Simulation summary

Compound	Symmetry	Method	Result	lab value
Pt2MnSi(0 0 1)	Pnma	r2SCAN meta-GGA	work function 4.72 eV	-
PbHfO3	Amm2	r2SCAN+rVV10	mean atomic volume 14.2 Å^3/atom	PbHfO3 (Pbam): volume 13.97 Å³/atom (diffraction)
TaSe3	P2_1/m	r2SCAN+D4	mean atomic volume 22.1 Å^3/atom	-
ferroelectric LiTaO3	-	r2SCAN+rVV10	ρ_calc 7.53 g cm⁻³; energy relative to the most stable decomposition products -38 meV atom⁻¹; energy of cohesion 6.68 eV per atom	density 7450 kg/m³ (single crystal, trigonal 3m)